First-principles data

crystal, symmetry, system, measured, theory, result
LiMg2InTe4, I-42m, -, -, "AMSET without the carriers' screening of phonons (r2SCAN's bands fitted to HSE06's, with spin-orbit coupling)", share of polar phonons in the pure crystal's scattering of holes at 600 K 92 %; ratio of the best axis's peak power factor with holes at 600 K by AMSET to the worst axis's at that doping 1.0; peak power factor with holes at 600 K by AMSET along the best axis 9.7 μW/(cm K²); conductivity with 10¹⁹ holes per cm³ at 600 K by AMSET 17 S/cm; mobility with 10¹⁹ holes per cm³ at 600 K by AMSET 11 cm²/(V s)
SrZn₂O₃, No. 71, -, -, r2SCANh, net moment 0.0 μB/atom
Ca₂Ge₃O₈, No. 12, -, -, "PBEsol, with the gap widened to HSE06's", electronic permittivity with the gap widened to HSE06's 3.3; static permittivity with the gap widened to HSE06's 11.0
CuAlSeS, No. 9, -, -, r2SCAN+rVV10, volume 20 Å³/atom
NbVO5, Pnma, -, -, DFT-r2SCAN, density 3.22 g/cm³; energy above competing phases -35 meV/atom; cohesive energy 6.33 eV/atom
Gd₂ZnTiO₆, No. 14, -, -, DFT-r2SCAN, largest atomic moment 6.85 μB; magnetisation 0.00 T; lead of parallel spins over the best other order -2 meV per magnetic atom
Mo2TeSe3, Pbcm, temperature: 300, -, "derived from AMSET without the carriers' screening of phonons (r2SCAN's bands fitted to HSE06's, with spin-orbit coupling), and from the phonons' Boltzmann equation (r2SCAN+rVV10)", peak figure of merit with electrons at 300 K for the calculated lattice 0.065
CaCoSi₂(0 1 0) surface, No. 63, non-spin-polarized, -, DFT-r2SCAN, surface energy 1.1 J/m2
Mg₃Ga₃Al(1 1 2) surface, No. 44, -, -, DFT-r2SCAN, surface energy 0.7 J/m2
InGaTe₃, No. 9, -, -, DFT-HSE06, calculated band gap 1.4 eV
Zn₃As₂O₆, No. 14, -, "volume 15.22 Å³/atom (120 K, diffraction)", DFT-r2SCAN, volume 15 Å³/atom
SrCu₄Sn₂, No. 140, -, -, DFT-PBEsol, net moment 0.0 μB/atom
Ni₂Se, No. 63, -, -, "r2SCAN, from the Fermi surface", mean plasma frequency 3.33 eV
Ag2AlBS4, I-4, -, -, "at 0 K, r2SCAN", largest clamped Pockels coefficient r 1.89 pm/V; clamped n³r over the permittivity along the field in the best direction 3.31 pm/V; largest clamped n³r 28.0 pm/V
rock-salt SrS, No. 225, -, volume 27.14 Å³/atom (diffraction), r2SCAN+rVV10, volume 27 Å³/atom
Zr3SnC, Pm-3m, -, -, DFT-r2SCAN, net moment 0.0 μB/atom
Ba₃In₄O₉, No. 155, -, -, r2SCAN's bands fitted to HSE06's (with spin-orbit coupling), "band gap of the bands used, in HSE06 with spin-orbit coupling 3.14 eV"
CaZn₂Ge₂(1 1 2) surface, No. 139, -, -, r2SCAN+rVV10, surface energy 0.8 J/m2
wurtzite CdO, -, temperature: 300, -, DFT-r2SCAN, lattice thermal conductivity in its best direction at 300 K by the Boltzmann equation in r2SCAN 17.50 W/(m K); mean lattice thermal conductivity with one isotope of each element at 300 K by the Boltzmann equation in r2SCAN 14.22 W/(m K); share of the heat-carrying phonons' scattering that is by four-phonon collisions at 300 K by the Boltzmann equation in r2SCAN 16.7 %; free path beyond which half of the heat is carried at 300 K by the Boltzmann equation in r2SCAN 24.5 nm; lattice thermal conductivity along a at 300 K by the Boltzmann equation in r2SCAN 12.00 W/(m K); lattice thermal conductivity along b at 300 K by the Boltzmann equation in r2SCAN 12.00 W/(m K)
zinc-blende MgSe, No. 216, -, "MgSe (phase not stated): cohesive energy 662 kJ/mol (heats of formation); MgSe (rock salt, Fm-3m): density 4.21 g/cm³", DFT-r2SCAN, density 3.26 g/cm³; energy above competing phases 5 meV/atom; cohesive energy 3.59 eV/atom
Cs₂TlMoF₆, No. 225, -, "density 5.32 g/cm³ (elpasolite, powder)", r2SCAN+U, density 5.40 g/cm³; energy above competing phases -24 meV/atom
ordered Mg₀.₂₅Cd₀.₇₅Se, No. 215, -, -, "a thermal average over PBEsol's bands (fitted to HSE06's, with spin-orbit coupling)", holes' conductivity mass on HSE06's bands 0.889 mₑ
ZrGe7O16, Immm, -, -, DFT-r2SCAN, electronic permittivity by r2SCAN 4.15
ScNiIrSi₃, No. 139, -, -, DFT-r2SCAN, volume 15 Å³/atom